DFT results

formula & symmetry & system & functional & result & experiment \\
\hline
AlLa$_2$O$_6$Sc & #148 & - & SevenNet-l3i5 (machine-learned potential) & G$_H$ 74.67 GPa; VRH Young's modulus 194.9 GPa; single-crystal elastic constant C11 286.6 GPa; single-crystal elastic constant C12 133.8 GPa; single-crystal elastic constant C13 96.19 GPa; single-crystal elastic constant C33 277.6 GPa & - \\
wurtzite aluminum monophosphide & #186 & - & PET-OMat-S (machine-learned potential) & G$_H$ 46.33 GPa; VRH Young's modulus 117.2 GPa; single-crystal elastic constant C11 150.8 GPa; single-crystal elastic constant C12 59.41 GPa; single-crystal elastic constant C13 39.01 GPa; single-crystal elastic constant C33 171.6 GPa & - \\
CaFeLu$_2$O$_6$ & #148 & - & MACE-MPA-0 (machine-learned potential) & G$_H$ 46.29 GPa; VRH Young's modulus 119.6 GPa; single-crystal elastic constant C11 232.5 GPa; single-crystal elastic constant C12 92.35 GPa; single-crystal elastic constant C13 32.67 GPa; single-crystal elastic constant C33 134.9 GPa & - \\
ordered AlP$_{0.5}$As$_{0.5}$ & #115 & - & PBEsol & G$_H$ 42.51 GPa; VRH Young's modulus 108.2 GPa; single-crystal elastic constant C11 144.8 GPa; single-crystal elastic constant C12 33.53 GPa; single-crystal elastic constant C13 60.15 GPa & - \\
wurtzite SiGe & P63mc & - & r2SCAN & G$_H$ 63.28 GPa; VRH Young's modulus 152.5 GPa; total-energy difference E − E_P$\bar{6}$m2 12.87 meV per atom; VRH Poisson's ratio 0.205; Vickers hardness (empirical model) 9.555 GPa & - \\
Ag$_3$Cu$_2$Fe$_2$Ga & #47 & - & PET-OMat-S (machine-learned potential) & G$_H$ 32.98 GPa; VRH Young's modulus 89.69 GPa & - \\
rock-salt KCl & Fm-3m & - & r2SCAN+rVV10 & G$_H$ 10.98 GPa; VRH Young's modulus 27.99 GPa; single-crystal elastic constant C11 52.67 GPa; single-crystal elastic constant C12 4.70 GPa; single-crystal elastic constant C44 6.11 GPa & shear modulus = 9.51 GPa (NaCl structure, polycrystal, 298 K, Voigt-Reuss-Hill average of single-crystal constants, from single-crystal elastic constants), Young's modulus = 24 GPa (single crystal, 298 K, forged), C11 = 39.8 GPa (rock-salt, single crystal, 293 K), C12 = 6.9 GPa (cubic, single crystal, 298 K, adiabatic), C44 = 6.3 GPa (300 K) \\
Sn2Ge3Si3 & R3m & - & PET-OMAD-S (machine-learned potential) & G$_H$ 31.33 GPa; VRH Young's modulus 80.55 GPa; single-crystal elastic constant C11 108.7 GPa; single-crystal elastic constant C12 40.82 GPa; single-crystal elastic constant C13 35.60 GPa; single-crystal elastic constant C33 121.9 GPa & - \\
BiSbSe$_3$ & #160 & - & MACE-MPA-0+D3(BJ) (machine-learned potential) & G$_H$ 16.29 GPa; VRH Young's modulus 42.43 GPa; single-crystal elastic constant C11 70.59 GPa; single-crystal elastic constant C12 27.46 GPa; single-crystal elastic constant C13 25.47 GPa; single-crystal elastic constant C33 39.03 GPa & - \\
titanium(IV) oxide & #227 & - & CHGNet 0.3.0 (machine-learned potential) & G$_H$ 47.05 GPa; VRH Young's modulus 122.7 GPa; single-crystal elastic constant C11 140.1 GPa; single-crystal elastic constant C12 86.12 GPa; single-crystal elastic constant C44 68.28 GPa; VRH Poisson's ratio 0.304 & TiO2 (phase not stated): Young's modulus = 280 GPa (typical, dense ceramic), Poisson's ratio = 0.268 (single crystal); TiO2 (rutile, P42/mnm): shear modulus = 112.04 GPa (single crystal, 298 K, Hill average from single-crystal constants, ultrasonic pulse) \\
TaNb4N5 & P-6m2 & - & PET-OMat-S (machine-learned potential) & G$_H$ 213.4 GPa; VRH Young's modulus 524.4 GPa; single-crystal elastic constant C11 589.1 GPa; single-crystal elastic constant C12 184.6 GPa; single-crystal elastic constant C13 151.8 GPa; single-crystal elastic constant C33 755.8 GPa & - \\
CrO$_6$W & #127 & - & PET-OMAD-S (machine-learned potential) & G$_H$ 97.53 GPa; VRH Young's modulus 245.2 GPa; single-crystal elastic constant C11 274.4 GPa; single-crystal elastic constant C12 130.0 GPa; single-crystal elastic constant C13 40.58 GPa; single-crystal elastic constant C33 574.7 GPa & - \\
N$_2$NbTi & #123 & - & MACE-MPA-0 (machine-learned potential) & G$_H$ 111.1 GPa; VRH Young's modulus 294.4 GPa; single-crystal elastic constant C11 425.4 GPa; single-crystal elastic constant C12 291.9 GPa; single-crystal elastic constant C13 125.8 GPa; single-crystal elastic constant C33 578.6 GPa & - \\
Al$_2$Mg$_3$O$_6$ & #160 & - & rigid-ion Morse (force field) & G$_H$ 31.09 GPa; VRH Young's modulus 87.97 GPa; single-crystal elastic constant C11 216.4 GPa; single-crystal elastic constant C12 184.4 GPa; single-crystal elastic constant C13 113.7 GPa; single-crystal elastic constant C33 292.8 GPa & - \\
YP & P63/mmc & - & PET-MAD-S 1.6 (machine-learned potential) & G$_H$ 22.47 GPa; VRH Young's modulus 60.52 GPa; relative energy (rocksalt phase = 0) 245.3 meV per atom; VRH Poisson's ratio 0.347 & - \\
GePtRuSi & #4 & - & PET-OMat-S (machine-learned potential) & G$_H$ 59.72 GPa; VRH Young's modulus 162.2 GPa; VRH Poisson's ratio 0.358; polycrystalline longitudinal elastic wave velocity v$_l$ 4.852 km/s; shear sound speed (polycrystalline) 2.283 km/s; Debye temperature derived from elastic moduli 314.6 K & - \\
aluminium arsenide & - & - & PET-MAD-S 1.6 (machine-learned potential) & G$_H$ 40.00 GPa; VRH Young's modulus 100.4 GPa; single-crystal elastic constant C11 103.9 GPa; single-crystal elastic constant C12 50.26 GPa; single-crystal elastic constant C44 52.32 GPa; VRH Poisson's ratio 0.255 & shear modulus = 44 GPa, Young's modulus = 116 GPa, C11 = 120 GPa, C12 = 57.5 GPa (zincblende), C44 = 57.2 GPa (zinc blende, 300 K), Poisson's ratio = 0.3 (zincblende) \\
FH$_2$In & #123 & - & PET-MAD-S 1.6 (machine-learned potential) & G$_H$ 27.24 GPa; VRH Young's modulus 71.60 GPa; single-crystal elastic constant C11 132.4 GPa; single-crystal elastic constant C12 20.95 GPa; single-crystal elastic constant C13 8.84 GPa; single-crystal elastic constant C33 256.3 GPa & - \\
germanium disulphide-II & - & - & PBE+D3(BJ) & G$_H$ 16.48 GPa; VRH Young's modulus 40.55 GPa; single-crystal elastic constant C11 45.22 GPa; single-crystal elastic constant C12 1.23 GPa; single-crystal elastic constant C13 28.59 GPa & GeS2 (amorphous): shear modulus = 8.9 GPa, Young's modulus = 20 GPa \\
HfSiO4 & F-43m & - & SevenNet-0 (machine-learned potential) & G$_H$ 21.78 GPa; VRH Young's modulus 61.49 GPa; VRH Poisson's ratio 0.412; polycrystalline longitudinal elastic wave velocity v$_l$ 6.722 km/s; shear sound speed (polycrystalline) 2.604 km/s; Debye temperature derived from elastic moduli 307.7 K & HfSiO4 (I41/amd): Young's modulus = 297 GPa (powder, nanoindentation) \\
KMnSb & #129 & - & PET-OMat-S (machine-learned potential) & G$_H$ 13.05 GPa; VRH Young's modulus 33.05 GPa; VRH Poisson's ratio 0.266; polycrystalline longitudinal elastic wave velocity v$_l$ 3.254 km/s; shear sound speed (polycrystalline) 1.838 km/s; Debye temperature derived from elastic moduli 193.9 K & - \\
Hf2TiCN2 & P3m1 & - & SevenNet-l3i5 (machine-learned potential) & G$_H$ 131.8 GPa; VRH Young's modulus 332.6 GPa; single-crystal elastic constant C11 414.2 GPa; single-crystal elastic constant C12 164.9 GPa; single-crystal elastic constant C13 142.7 GPa; single-crystal elastic constant C33 369.4 GPa & - \\
Ba2SrHf3O9 & P-3m1 & - & MACE-MPA-0 (machine-learned potential) & G$_H$ 97.21 GPa; VRH Young's modulus 242.8 GPa; single-crystal elastic constant C11 288.4 GPa; single-crystal elastic constant C12 94.27 GPa; single-crystal elastic constant C13 101.7 GPa; single-crystal elastic constant C33 278.8 GPa & - \\
Al4As3Sb & Pmm2 & - & PBEsol & G$_H$ 36.25 GPa; VRH Young's modulus 92.06 GPa; VRH Poisson's ratio 0.270; Vickers hardness (empirical model) 5.473 GPa; polycrystalline longitudinal elastic wave velocity v$_l$ 5.454 km/s & - \\
hexagonal cadmium(II) telluride & #186 & - & LDA & G$_H$ 14.78 GPa; VRH Young's modulus 40.05 GPa; single-crystal elastic constant C11 66.93 GPa; single-crystal elastic constant C12 38.39 GPa; single-crystal elastic constant C13 31.43 GPa & CdTe (F-43m): shear modulus = 14.2 GPa, Young's modulus = 36.5 GPa (polycrystal, 298 K, hot-pressed Irtran) \\
wurtzite aluminium antimonide & - & - & TPSS & G$_H$ 29.00 GPa; VRH Young's modulus 73.30 GPa; single-crystal elastic constant C11 94.12 GPa; single-crystal elastic constant C12 34.63 GPa; single-crystal elastic constant C13 24.78 GPa & AlSb (F-43m): shear modulus = 33 GPa (polycrystal, 298 K), Young's modulus = 83 GPa (polycrystal, 298 K) \\
indium mononitride & #194 & - & GFN1-xTB (tight binding) & G$_H$ 28.10 GPa; VRH Young's modulus 77.70 GPa; E − E$_{WZ}$ 361.1 meV per atom; VRH Poisson's ratio 0.383 & - \\
wurtzite indium monophosphide & - & - & PET-OMat-S (machine-learned potential) & G$_H$ 31.41 GPa; VRH Young's modulus 79.72 GPa; single-crystal elastic constant C11 102.1 GPa; single-crystal elastic constant C12 41.41 GPa; single-crystal elastic constant C13 27.71 GPa; single-crystal elastic constant C33 120.0 GPa & InP (F-43m): shear modulus = 33 GPa; InP (zincblende, F-43m): Young's modulus = 93.8 GPa (isotropic polycrystal average) \\
Pb$_3$SSn$_3$Te$_5$ & #47 & - & PBE & G$_H$ 24.39 GPa; VRH Young's modulus 61.11 GPa; VRH Poisson's ratio 0.253; polycrystalline longitudinal elastic wave velocity v$_l$ 3.262 km/s; shear sound speed (polycrystalline) 1.876 km/s; Debye temperature derived from elastic moduli 193.6 K & - \\
Ge2BiSbTe5 & P1 & P1 order with 56% unlike pairs & PET-OMat-S (machine-learned potential) & G$_H$ 12.92 GPa; VRH Young's modulus 31.46 GPa; highest phonon frequency at q = 0 for the cell used in the calculation 164.3 cm^-1; ΔE vs. Cm order -2.806 meV per atom & - \\
tetragonal NbRu & - & - & PET-OMat-S (machine-learned potential) & G$_H$ 48.85 GPa; VRH Young's modulus 136.7 GPa; single-crystal elastic constant C11 298.0 GPa; single-crystal elastic constant C12 187.2 GPa; single-crystal elastic constant C13 192.6 GPa; single-crystal elastic constant C33 284.8 GPa & - \\
Ba$_2$O$_6$TaZr & #123 & - & MACE-MPA-0 (machine-learned potential) & G$_H$ 75.39 GPa; VRH Young's modulus 193.6 GPa; single-crystal elastic constant C11 245.0 GPa; single-crystal elastic constant C12 112.8 GPa; single-crystal elastic constant C13 88.06 GPa; single-crystal elastic constant C33 275.5 GPa & - \\